Within LDA, Ge2InScTe5 (P3m1, #156) is found to have a shear modulus (VRH average) of 18.02 GPa, a Hill-averaged Young's modulus of 46.81 GPa, a stiffness matrix element C11 of 74.01 GPa, a stiffness matrix element C12 of 26.67 GPa, a stiffness matrix element C13 of 23.44 GPa and a stiffness matrix element C33 of 56.61 GPa. Within LDA, α-germanium is found to have a N(E) within ~0.4 eV of E_F of 0.029 states/eV per atom. Within LDA, ordered NiGe0.25Si0.75 (Pmm2, #25) is found to have a N(E) within ~0.4 eV of E_F of 0.301 states/eV per atom. HfNbO8TiV (Pm, #6) was studied in GGA-PBEsol, where its net magnetization equals 0.17 μ_B/atom. Within MACE-MPA-0 (machine-learned potential), ordered Ba0.5Sr0.5Zr0.5Ti0.5O3 (F-43m, #216) is found to have a Debye temperature from elastic constants of 514.8 K. Neutral V_Mg (site 1 of 2) in Mg2O3Zn (P-3m1, #164) (simulation box of 48 atoms) was studied in LDA, where its average outward displacement of the defect's nearest neighbors equals 0.131 angstrom and its max. displacement of host atoms equals 0.170 angstrom. body-centered cubic molybdenum (0 0 1) (6.3 Å thick film) was studied in RPBE, where its N(E) within ~0.2 eV of E_F equals 1.214 states/eV per atom. γ′-AlCo3 was studied in MEAM (force field), where its cell volume per atom equals 11.9 Å³ per atom. Within r²SCAN, CuNiZn2S8 (P-1) is found to have a ρ_calc of 4.285 g/cc, a mean distance to the closest neighbouring atom of 2.175 angstrom, a unit-cell edge length a of 5.759 angstrom, a b of 5.840 angstrom, a unit-cell edge length c of 5.870 angstrom and a mean bond length at the Ni site for 6-fold coordination of 2.366 angstrom. The (10-10) surface of TaNbC2 (P-3m1) (10.8 Å film) was studied in GGA-PBEsol, where its workfunction equals 4.64 eV. Within GGA-PBEsol, AlAs3GaIn (11-20) (P3m1, #156) (4.1 Å thick film) is found to have a conduction band minimum below the vacuum level of 3.71 eV. Zn substituting for Fe in L12 Ni3Fe (Pm-3m) (12.5% Zn) was studied in GGA-PBE, where its N(E) within ~0.4 eV of E_F equals 0.825 states/eV per atom, its spin polarization near E_F equals -54.52 %, its total spin magnetic moment of the cell equals 34.72 μ_B and its maximum local spin moment equals 2.971 μ_B. wolframite indium orthotantalate (0 1 0) (P2/c, #13) (17.4 Å thick film) was studied in GGA-PBEsol, where its E_surf equals 0.87 J m-2. Within PBE+D3(BJ), ordered PtTe0.25S0.25Se1.5 (Pm, #6) is found to have a N(E) within ~0.4 eV of E_F of 0.269 states/eV per atom and a mixing energy relative to Pt2SSe3 and Pt2TeSe3 in the P2/m structure of 4.058 meV/atom. Within GGA-PBEsol, ferroelectric LiNbO3 (R3c) is found to have a calculated electronic band gap of 3.47 eV. When it is measured, the optical gap is 3.8 eV (single crystal, onset of fundamental absorption, approximate). Bi_S in tungsten(IV) sulfide (WS2) (P6_3/mmc, #194) (sublattice concentration 1/16) was studied in PBE+D3(BJ), where its unit-cell edge length a equals 3.163 angstrom, its unit-cell edge length c equals 12.54 angstrom, its average bond length at the dopant site (3 nearest neighbors) equals 2.874 angstrom and its change in average atomic volume equals 3.910 %. The (100) surface of In2AlSb3 (I-4m2) (6.8 Å film) was studied in GGA-PBEsol, where its E_surf equals 0.53 J m-2. β-bismuth(I) iodide was studied in HSE, where its calculated largest E_g near the Fermi energy equals 1.142 eV and its calculated gap between the highest occupied and lowest unoccupied levels equals 1.142 eV. Measurements on it find a band gap of 0.14 eV (ARPES on cleaved). ordered Al0.6Ga0.4Sb (C2, #5) was studied in SevenNet-l3i5 (machine-learned potential), where its cell volume per atom equals 30.0 Å³ per atom. ferroelectric lithium metatantalate (R3c, #161) was studied in r²SCAN, where its E_f equals -2.95 eV per atom. Experimentally, it has a formation enthalpy of -1416 kJ/mol (rhombohedral, powder, 298 K, oxide melt solution calorimetry with thermochemical cycle). P_S (next to 2 Cd and 4 Mg) in ordered Mg0.5Cd0.5S (P4/mmm, #123) (sublattice concentration 1/16) was studied in PET-OMat-S (machine-learned potential), where its substitution energy E_sub equals 2.33 eV. Within LDA, Ni substituting for Cu in CuInPI (I212121) (1 in 8) (remark: doubtful) is found to have a total spin magnetic moment of the cell of 0.260 μ_B and a maximum local spin moment of 0.126 μ_B. The (11-20) surface of Nb2CN (R-3m) (7.9 Å film) was studied in PET-OMAD-S (machine-learned potential), where its E_surf equals 2.87 J m-2. Sn_Bi in rhombohedral bismuth iron oxide (sublattice concentration 1/6) was studied in GGA-PBE, where its unit-cell edge length a equals 5.573 angstrom, its unit-cell edge length c equals 14.11 angstrom, its average bond length at the dopant site (6 nearest neighbors) equals 2.162 angstrom and its change in average atomic volume equals -1.244 %. Within r²SCAN, YNbV5Sn6 (Cmm2) is found to have a cell volume per atom of 19.0 Å³ per atom. The (11-20) surface of NaYS2 (R-3m) (6.0 Å film) was studied in optB88-vdW, where its ionization potential equals 4.75 eV. ScInO3 (R-3) was studied in HSE, where its calculated E_g (direct) equals 5.334 eV. Within GGA-PBEsol, ordered Hf0.5Ti0.5O2 (0 0 1) (P-42_1m, #113) (18.5 Å thick film) is found to have a calculated E_g (direct) of 2.445 eV. Within PET-OMAD-S (machine-learned potential), AlGaInPSb2 (C222_1, #20) is found to have a cell volume per atom of 27.4 Å³ per atom. Within WC, orthorhombic iron tetraboride (0 1 0) (7.9 Å thick film) is found to have a N(E) within ~0.2 eV of E_F of 0.333 states/eV per atom, a spin polarization near E_F of -15.59 % and a maximum local spin moment of 0.473 μ_B. Within GGA-PBE, CHf2N (Pmmn, #59) is found to have a cell volume per atom of 12.1 Å³ per atom. Within HSE06@PBE, Sr8H8Br7Cl (P4mm) (far pair) is found to have a calculated largest E_g near the Fermi energy of 4.847 eV and a calculated gap between the highest occupied and lowest unoccupied levels of 4.847 eV.